First-principles data

Calculations on Pt2Sn3 (space group P21/m) (+3% biaxial strain in the (010) plane) with DFT (r2SCAN) yield an atomic volume of 23.2 Å³ per atom. Experiment gives unstrained Pt2Sn3 (P63/mmc) a volume of 21.08 Å³/atom (diffraction).
Calculations on tetragonal HfVSi (space group P4/nmm) with DFT (r2SCAN) yield a density of electronic states g(E) within roughly 0.2 eV on either side of the Fermi level of 0.405 states/eV per atom, a GH of 78.79 GPa, a Young's modulus E in the Hill approximation of 205.4 GPa, an elastic modulus C11 of 221.4 GPa, an elastic modulus C12 of 194.3 GPa and an elastic modulus C13 of 94.56 GPa.
Calculations on monoclinic Cd2InSn (space group P2_1/m) with rMS-RPBEl (remark: doubtful: it includes the strain energy of another functional's geometry) yield a ΔHf of 0.05 eV/atom.
With DFT (PBEsol), we obtain for U2Ni3Al (space group P63/mmc) an elastic modulus C13 of 118.5 GPa, an elastic modulus C33 of 282.3 GPa, an elastic modulus C44 of 56.31 GPa, a maximum local spin moment of 0.809 μB, a Voigt-Reuss-Hill Poisson ratio ν_VRH of 0.336 and a polycrystalline longitudinal sound velocity of 4.214 km s⁻¹.
Calculations on Tl2MnF5 (space group P4/mmm) with PET-OMat-S (machine-learned potential) yield a GH of 8.58 GPa, a Young's modulus E in the Hill approximation of 22.92 GPa, an elastic modulus C11 of 36.99 GPa, an elastic modulus C12 of 6.40 GPa, an elastic modulus C13 of 15.76 GPa and an elastic modulus C33 of 76.11 GPa.
Calculations on tetragonal Hf5Bi4 (space group I4/m) with MS0 yield a density of electronic states g(E) within roughly 0.2 eV on either side of the Fermi level of 0.977 states/eV per atom.
Calculations on triclinic C9H5N (space group P-1) (under 2 GPa) with rVV10 yield a calculated direct band gap of 2.760 eV.
With rVV10, we obtain for rhombohedral PtNi3S6 (space group R3) a calculated band gap Eg of 0.00 eV.
Calculations on monoclinic Cd2Hg3Se2TeS2 (space group Pm) (under 4.5 GPa) with Stillinger-Weber (force field) yield an atomic volume of 25.8 Å³ per atom.
With DFT (PBEsol), we obtain for Gd2S3-type yttrium sesquioxide (biaxial ε∥ = +0.8%, (001) plane) an effective mass of electrons of 0.66 m_e.
Calculations on W2Mo2CrN5 (space group P3m1) (at 10 GPa) with DFT (r2SCAN) yield a unit cell dimension a of 2.813 Å, a c-axis length of 27.90 Å, a calculated density of 11.84 g/cc, an average nearest-neighbor distance of 2.122 Å, a smallest first-neighbour distance of nitrogen of 2.047 Å and a longest N–neighbour distance in the first coordination sphere of 2.201 Å.
Calculations on tetragonal YO2 (space group P4_2/mnm) with DFT (PBEsol) yield a ΔHf of -2.56 eV/atom.
Calculations on hexagonal HfPdNiAl (space group P-6m2) with rSCAN yield an atomic volume of 15.5 Å³ per atom.
With hybrid DFT (HSE06), we obtain for cubic LiNbFeSn (space group F-43m) (biaxial ε∥ = +1%, (001) plane) a calculated density of 8.031 g/cc, an average nearest-neighbor distance of 2.641 Å, a smallest first-neighbour distance of niobium of 2.641 Å, a longest Nb–neighbour distance in the first coordination sphere of 2.641 Å and an ε⊥ (normal to the (001) plane) of -0.724 %.
With AM05, we obtain for monoclinic MgMn2Hg2Te5 (space group Cm) (ferromagnetic) (remark: doubtful: it includes the strain energy of another functional's geometry) a ΔHf of -0.15 eV/atom.
With DFT (r2SCAN), we obtain for orthorhombic Pt5Cu2Al7 (space group Cmmm) (biaxial ε∥ = -0.8%, (001) plane) a density of electronic states g(E) within roughly 0.4 eV on either side of the Fermi level of 0.224 states/eV per atom and an average in-plane stress (σxx + σyy)/2 (tensile > 0) of -1.673 GPa.
Calculations on HfZrMoTiO8 (space group P222) (+1.6% uniaxial strain along [010]) with mTASK yield a net magnetization of 0.17 μ_B/atom.
Calculations on cubic NbGaF3 (space group Pm-3m) with DFT (PBEsol) yield a ΔHf of -1.61 eV/atom.
Calculations on tetragonal Sc5SbBi4 (space group I4/m) with hybrid DFT (HSE06) yield a density of electronic states g(E) within roughly 0.2 eV on either side of the Fermi level of 0.120 states/eV per atom.
Calculations on BiIrF6 (space group R-3) with DFT (r2SCAN) yield a calculated density of 7.189 g/cc, an average nearest-neighbor distance of 2.049 Å, a unit cell dimension a of 5.201 Å, a c-axis length of 15.24 Å and a mean bond length between the Ir site and its 6 nearest neighbours of 2.016 Å.
With hybrid DFT (HSE06), we obtain for Na9NTe3 (space group Pm-3m) (remark: doubtful) an orientationally averaged effective hole mass (harmonic average) of 1.496 m_e.
With WC, we obtain for tetragonal TaW2Mo5 (space group P4_2/mmc) (remark: doubtful: it includes the strain energy of another functional's geometry) a ΔHf of -0.07 eV/atom.
With hybrid DFT (HSE06), we obtain for anticotunnite dilithium oxide (uniaxial strain ε = -0.75% along [001]) an atomic volume of 7.5 Å³ per atom. Experimentally, unstrained Li2O (Fm-3m) has a volume of 8.19 Å³/atom (diffraction).
With DFT (LDA), we obtain for AlSb (space group R-3m) (at 2 GPa) a density of electronic states g(E) within roughly 0.2 eV on either side of the Fermi level of 0.501 states/eV per atom and a ⟨vF⟩ of 13.73 10⁵ m/s.
With DFT (PBEsol), we obtain for orthorhombic ordered HgSe0.125Te0.875 (space group Pmm2) an atomic volume of 33.8 Å³ per atom.
Calculations on triclinic Zn2HgTe3 (space group P1) with r²SCAN+rVV10 yield an orientationally averaged effective hole mass (harmonic average) of 0.341 m_e.
With DFT (LDA), we obtain for tetragonal Ti2SiBiTe2 (space group P-4m2) a calculated band gap Eg of 0.00 eV.
Calculations on monoclinic Co3Ag2Cu2 (space group Cm) with MACE-MPA-0 (machine-learned potential) yield an atomic volume of 13.5 Å³ per atom.
With hybrid DFT (HSE06), we obtain for Ca5Ga4Sn (space group P4/mmm) a density of electronic states g(E) within roughly 0.2 eV on either side of the Fermi level of 0.342 states/eV per atom.
Calculations on hexagonal MgYPd (space group P6_3/mmc) with DFT (PBEsol) yield a ΔHf of -0.59 eV/atom.
With DFT (r2SCAN), we obtain for tetragonal LaMnSiN (space group P4/nmm) (uniaxial strain ε = -3.6% along [001]) a net magnetization of 0.52 μ_B/atom.
With optB88-vdW, we obtain for RuCu3Al6 (space group P3m1) a density of electronic states g(E) within roughly 0.2 eV on either side of the Fermi level of 0.203 states/eV per atom.